Compound  Symmetry  Functional  V/N [Å³ per atom]  observed
CsCl-type potassium fluoride  -  r²SCAN+rVV10  15.7  KF (Fm-3m): volume = 19.11 Å³/atom (diffraction)
HgNi₃KS₂  R-3m  DFT-r2SCAN  20.8  -